DFT results

1. Sc5C2Cl9 (P-1): r2SCAN bulk modulus 30 GPa
2. NbAlCa2O6 (Fm-3m): r2SCAN+rVV10 bulk modulus 195 GPa
3. L12 Al3Sc (Pm-3m): r2SCAN+rVV10 bulk modulus 95 GPa [experiment: bulk modulus = 91.5 GPa (L12 ordered cubic, 298 K)]
4. Ni4MgO6 (Cmcm): r2SCAN bulk modulus 197 GPa